Simulation summary

[r2SCAN meta-GGA] zinc-blende GaSb (space group F-43m): average volume per atom = 28.8 Å^3/atom
[r2SCAN meta-GGA] sphalerite ZnSe, (001) biaxial strain, ε = +3.6%: average volume per atom = 23.2 Å^3/atom; vs measured: unstrained ZnSe (F-43m): volume 22.55 Å³/atom (diffraction)
[optB88-vdW] ordered Ge0.5Sn0.5S0.75Se0.25 (space group No. 6): average volume per atom = 25.7 Å^3/atom
[GGA-PBEsol] ordered Ta0.5Nb0.5S4 (space group No. 89): average volume per atom = 18.2 Å^3/atom
[DFT-LDA] ordered Zr0.5Ti0.5C (space group No. 12): average volume per atom = 11.1 Å^3/atom
[MACE-MPA-0 (machine-learned potential)] CoAgSn2 (space group No. 31): average volume per atom = 20.1 Å^3/atom
[PET-OMAD-S (machine-learned potential)] GaP (space group No. 166): average volume per atom = 20.1 Å^3/atom; vs measured: GaP (F-43m): volume 20.24 Å³/atom (diffraction)
[PET-OMat-S (machine-learned potential)] HfNbNi2 (space group P4/mmm), at 6 GPa: average volume per atom = 14.8 Å^3/atom
[GGA-PBE] Mg3Nd3Y7Cr (space group No. 194): average volume per atom = 30.1 Å^3/atom
[GGA-PBE] Hf3Zr4Sn (space group No. 25), +4.5% uniaxial strain parallel to [001]: average volume per atom = 23.2 Å^3/atom
[GGA-PBEsol] In4N2PSb (space group No. 8), (001) biaxial strain, ε = +2%: average volume per atom = 22.2 Å^3/atom
[PET-OMAD-S (machine-learned potential)] Sc2O2S (space group No. 194), +1.5% uniaxial strain parallel to [1-100]: average volume per atom = 13.3 Å^3/atom; vs measured: unstrained Sc2O2S (P63/mmc): volume 13.43 Å³/atom (diffraction)